DFT results

| Crystal | Symmetry | Method | Volume per atom [A^3/atom] | measured |
|---|---|---|---|---|
| BaMoO4 | No. 33 | r²SCAN+U | 17.0 | BaMoO4 (I41/a): volume = 16.67 Å³/atom (298 K, diffraction) |
| GaF3 | No. 221 | r2SCAN meta-GGA | 13.3 | GaF3 (R-3c): volume = 11.77 Å³/atom (293 K, diffraction) |
| ScMnCu4 | No. 216 | DFT-LDA | 12.8 | - |
| Rb2CdZnH2Te2 | No. 26 | r²SCAN+rVV10 | 28.0 | - |